Calculated properties

the gas-phase dissociation TiCp(OMe)2⁺ → TiCp(OMe)⁺ + OCH3 by ωB97M-V//ωB97X-D3(BJ) (remark: not checked against measurements) -> dissociation energy at 0 K 3.77 eV
Al(CH3CH(CH2)CH3)2I* → Al(CH3CH(CH2)CH3)2* + I* on the Al-terminated Al3Ta(110) surface by RPBE//rev-vdW-DF2 (remark: a lower path, on which other bonds change too, may exist) -> activation barrier from the adsorbed reactant 0.61 eV, energy of the transition state relative to the gas-phase reactant 0.38 eV
W vacancy (V_W) in an unsupported 2H-WTe2 monolayer by r²SCAN+rVV10 (remark: not checked against measurements) -> formation energy when neutral (from bcc W) 3.26 eV
C_S in free-standing monolayer 1T-HfS2 by HSE06 (remark: the same atoms are lower as another defect; such sites, shapes and spins missed their lab check) -> net spin moment (charge +2) 0.0 μB, distance from the C atom to its nearest neighbour, S (charge +2) 1.71 Å, Bader charge of the C atom (charge +2) -0.89 e, net spin moment (charge +1) 1 μB, distance from the C atom to its nearest neighbour, S (charge +1) 1.81 Å, Bader charge of the C atom (charge +1) -1.16 e
polar orthorhombic (Pca21) ZrO2 with Sb on 18.8% of the cation sites and compensating vacancies on 4.69% of the O sites, stress-free, one quasi-random Zr26Sb6O61 cell, uniform polarization reversal with oxygen crossing the cation planes, through Pbcm by HSE06 on r²SCAN+rVV10 geometries -> calculated band gap (at the transition state) 3.16 eV
N-doped tetragonal (P42/nmc) HfO2 with N on 3.12% of anion sites and charge-compensating O vacancies on 1.56% of O sites, sharing the in-plane lattice of the polar phase's (001) film at +2% biaxial strain, in the orientation where its own energy is lowest, Hf32O61N2 computational cell by r²SCAN+rVV10 (remark: the tetragonal cell is distorted, and is tetragonal only on average) -> mean Born effective charge of Hf 5.16 e, mean Born effective charge of O -2.60 e, mean Born effective charge of N -3.15 e
dissociation of Mo(HCl)(NH2)* into Mo(NH2)* and HCl* on Mo/N-terminated β-Mo2N(001) by harmonic transition-state theory on RPBE//rev-vdW-DF2 (remark: only an estimate, as no saddle converged; further bonds break past the saddle) -> log10 of the forward rate constant in s⁻¹ (200 °C) 10.9, log10 of the forward rate constant in s⁻¹ (300 °C) 11.5, log10 of the forward rate constant in s⁻¹ (400 °C) 11.8, log10 of the backward rate constant in s⁻¹ (300 °C, per site at unit coverages) 13.1
loss of one I atom from adsorbed AlI2 to the Al/Co-terminated CoAl(110) surface, leaving AlI* and I* by rev-vdW-DF2 -> Al-I distance in the transition state (breaking bond) 4.29 Å, magnitude of the transition state's imaginary frequency (rigid slab) 32 cm-1, net Bader charge on the adsorbate in the transition state 0.40 e, zero-point correction to the forward barrier -0.01 eV
methylated a-SiO2 (SiOCH model) with 2.8 Si-CH3 and 1.4 OH per nm², reaction O-H* + SiMe(NMe2)3 → O-SiMe(NMe2)2* + HNMe2 (SiMe(NMe2)3 = tris(dimethylamino)(methyl)silane), cell footprint 1.45 nm² by ωB97M-V//r²SCAN+rVV10 (remark: not checked against measurements; one patch of a glass that a learned potential made; the slab may have a lower form) -> reaction energy (from the separated reactants to the adsorbed products) -1.61 eV, reaction energy (from the separated reactants to the separated products) -1.20 eV, desorption energy of the gaseous product 0.41 eV
N at the Σ9 (221)[1-10] symmetric tilt grain boundary in fcc Rh, interstitial, 2.31 solute atoms per nm² by LAK + Landauer transport (remark: the same calculation in r2SCAN missed its lab check on pure metals' clean boundaries; may not be converged) -> specific resistance added to the clean boundary's 0.067 fΩ m², specific resistance 0.464 fΩ m², mean electron reflection probability 51.3 %, Landauer conductance per area 1.107 ×10¹⁵ S/m²
otherwise H-covered GaN(0001), reaction NH3(g) + CH3* → NH2* + CH4(g) (exchange with a surface group; the molecule's H atom bonds to the surface group's C atom, and the rest of the molecule stays on the surface) at a surface In atom next to Ga, H on three top atoms in four, a neighbouring Ga bears H, 1.05 nm² cell by transition-state theory on RPBE//r²SCAN+rVV10 (remark: not checked against measurements) -> log10 of the rate of crossing the barrier in s⁻¹ (from the gas at 1 Torr, per free site, 700 °C) -0.4, log10 of the rate of crossing the barrier in s⁻¹ (from the gas at 1 Torr, per free site, 900 °C) 0.1, log10 of the rate of crossing the barrier in s⁻¹ (from the gas at 1 Torr, per free site, 1100 °C) 0.4, log10 of the rate constant of crossing the barrier in s⁻¹ (from the adsorbed state, 700 °C) 5.9, log10 of the rate constant of crossing the barrier in s⁻¹ (from the adsorbed state, 900 °C) 7.1, log10 of the rate constant of crossing the barrier in s⁻¹ (from the adsorbed state, 1100 °C) 8.0
P overlayer of adatoms on Si-terminated CoSi2(111), 1.12 nm² of surface per periodic cell by r²SCAN+rVV10//rev-vdW-DF2 (remark: not checked against measurements) -> mean formation energy per adsorbate (16.1 per nm², against PH3(g) and H2(g)) -0.48 eV
a-InGaZnO4 at a low density of 4.75 g/cm³, O atom (bonded to 2 In and 1 Ga; 3.78 Å from the defect) at interstitial H (charge -1; as H on metal; nearest metals In at 1.7 Å, Zn at 2.8 Å, Ga at 3.6 Å and Ga at 3.8 Å) by HSE06 on r²SCAN geometries (remark: such values missed their lab check; a learned potential made the glass; usually not the lowest form at this charge) -> quadrupole coupling C_Q of ¹⁷O 4.85 MHz
zincblende InSb, substitutional La on the In site by HSE06 -> distance from the La atom to its nearest neighbour, Sb (charge 0) 3.05 Å, displacement of the La atom from the lattice site (charge 0) 2.07 Å
substitutional Ti (on Si) at the (011) twin interface in Strukturbericht C54 TiSi2, 0.88 solute atoms nm⁻², cell setting with a shortest and c longest by RPBE (remark: not checked against measurements) -> segregation energy from the same sort of site in bulk TiSi2 (negative if bound) (most stable site) -0.12 eV
Li2PdAl (space group F-43m) by r2SCAN -> lattice constant a 6.067 Å; vs experiment: a = 6.033 Å (diffraction)
isolated Ag⁰–Ir⁰ atom pair, lowest electronic state found, head-on collision, vs. center-of-mass energy by scalar-relativistic Hartree-Fock (remark: not checked against measurements; lacks spin-orbit coupling, which matters here) -> distance of closest approach (at 1 eV) 2.224 Å, distance of closest approach (at 3 eV) 2.051 Å, distance of closest approach (at 10 eV) 1.798 Å, distance of closest approach (at 30 eV) 1.522 Å, distance of closest approach (at 100 eV) 1.226 Å
isolated Nb⁰–La⁰ atom pair, different orbitals for different spins, lowest state found by scalar-relativistic LDA (remark: unlike r2SCAN's) -> net number of unpaired spins (1.4 Å apart) 2, net number of unpaired spins (1.5 Å apart) 2, net number of unpaired spins (1.6 Å apart) 2, net number of unpaired spins (1.8 Å apart) 2, net number of unpaired spins (2 Å apart) 2
clean Co(0001) surface, F atom (bonded to Mo, and to Co of the surface; one of 3 alike) of intact adsorbed MoF6, 1.19 nm⁻² coverage by RPBE ΔSCF on r²SCAN+rVV10 geometries (remark: not checked against measurements; at best metastable, as a reacted form is lower) -> core-level F 1s binding-energy shift (relative to F bonded to Mo in gaseous MoF6, after adding the adsorbate-free surface's work function) -4.09 eV
CH2CCHCCH adsorbed on Mo(111) by rev-vdW-DF2 -> shortest bond from adsorbate C to surface Mo 2.07 Å, shortest bond from adsorbate H to surface Mo 2.13 Å, longest C-H bond length within the adsorbate 1.14 Å, longest C-C bond length within the adsorbate 1.51 Å
an O vacancy in amorphous In-Ga-Zn oxide (In:Ga:Zn = 1:3:6) by DD-PBE0 (remark: a learned potential made the glass; not checked against measurements; some of its traps are shallow in r2SCAN, and may ionise in a larger cell) -> standard deviation over sites of the transition level (+2/0) 0.34 eV, standard deviation over sites of the transition level (+2/0, after any downhill hop at each charge) 0.32 eV, standard deviation over sites of the transition level (+2/0, with both charges kept at one site) 0.31 eV
an adlayer of N(CH3)2 on Al-terminated γ-TiAl(110), 1.37 nm² cell by optB88-vdW//rev-vdW-DF2 (remark: not checked against measurements; the surface itself rearranges) -> mean formation energy per adsorbate (6.6 per nm², against CH4(g), NH3(g) and H2(g)) 1.63 eV
gaseous tricarbonyl(2,3-dimethylbutadiene)ruthenium (Ru(dmbd)(CO)3), O atom (bonded to C; one of 3 alike), free molecule by RPBE ΔSCF on r²SCAN+rVV10 geometries (remark: its lab check passed, but lacked some of these elements) -> core-level O 1s binding energy (from the vacuum level, calibrated to one measured line) 538.99 eV, core-level O 1s binding-energy shift (relative to O bonded to 2 H in gaseous H2O) -0.91 eV
hydrolysis of the Si–N bond in the SiBN cluster model Si(NH2)3-NHBH2 by H2O in aqueous solution, neat H₂O, associative path, 3 added explicit H₂O by ωB97M-V/SMD//B3LYP-D4 (remark: this method missed its lab check) -> Gibbs energy of the product complex relative to the separated reactants (25 °C) -64.4 kJ/mol
gaseous Mo(CO)3(NH3), name: amminetricarbonylmolybdenum by ωB97M-V//ωB97X-D3(BJ) (remark: not checked against measurements; far from the other functionals) -> adiabatic ionization energy 6.90 eV
TaN (space group P-6m2), free-standing 0.73 nm thick (11-20) film, 5 atomic layers by PBEsol on rescaled r²SCAN geometries (remark: not checked against measurements) -> excess energy over the bulk crystal (0 K) 0.627 eV/atom, excess energy per nominal surface area (0 K) 3.45 J/m²
bare NiSi(010), in the setting Pnma, whose b is the shortest axis, surface Ni atom (bonded to 4 Si, and to 2 C of the adsorbate; 0.2 Å above the adsorbate-free surface's top heavy atom) beside intact adsorbed hexafluoroacetylacetone (enol), coverage 0.89 per nm² by RPBE ΔSCF on r²SCAN+rVV10 geometries (remark: its lab check passed, but had no case like this; the thin slab distorts; the surface is metastable, as it has a lower form; its calibration, in a metal, may not carry over) -> core-level Ni 2p3/2 binding energy (from the Fermi level, calibrated to one measured line) 853.45 eV
wurtzite AlN doped with 33.3% Y on the cation sites, film orientation (0001), -1% biaxial strain, single quasi-random Al32Y16N48 supercell, mono-domain by LDA (remark: not checked against measurements) -> piezoelectric constant e33 2.09 C/m², piezoelectric constant e31 -0.90 C/m², piezoelectric constant e15 -0.54 C/m², piezoelectric constant e31,f of a clamped film -2.10 C/m²
slab model of the orthorhombic Pca21 Hf0.5Zr0.5O2 (101) surface (free-standing, 8 cation layers), polarized along c, alternating planes of hafnium and zirconium, 1 oxygen per 37 Å² of each face exchanged for 2 fluorine apiece by PBEsol on r²SCAN+rVV10 geometries (remark: not checked against measurements) -> energy of the crystal that it was cut from relative to the bulk monoclinic (P21/c) phase 55.2 meV per cation
SiCl4 on a fluorinated bixbyite Y2O3(111) slab with 3.1 F in bridging sites per nm², coverage 0.52 per nm², reacted: split into SiCl3 (on O and Y) and Cl (on Y), 1 Si-Cl bond opened by r²SCAN+rVV10 (remark: not checked against measurements; other products may be lower) -> reactive adsorption energy from the gas (negative if exothermic) -3.27 eV
O adsorbed on clean diamond C(100)-2×1 with unbuckled dimers, 7.9 atoms/nm², simulation cell with a 1.01 nm² cross-section parallel to the surface by rev-vdW-DF2//r²SCAN+rVV10 (remark: a rebuilt layer, which a real surface needn't reach; r2SCAN+rVV10 missed its lab check on level shifts; r2SCAN+rVV10's magnetism here may be an artefact) -> shift of the vacuum level from the unmodified surface (against the potential deep in the slab) 1.15 eV
bixbyite In2O3 (space group Ia-3), interstitial N, in its lowest form at each charge by HSE06 (remark: the supercell may bias an open shell's anisotropy; not checked against measurements) -> lowest principal value of the elastic dipole (positive if it expands the crystal) (charge +2, Fermi level at the valence band top) 7.2 eV, middle principal value of the elastic dipole (positive if it expands the crystal) (charge +2, Fermi level at the valence band top) 13.8 eV, highest principal value of the elastic dipole (positive if it expands the crystal) (charge +2, Fermi level at the valence band top) 19.4 eV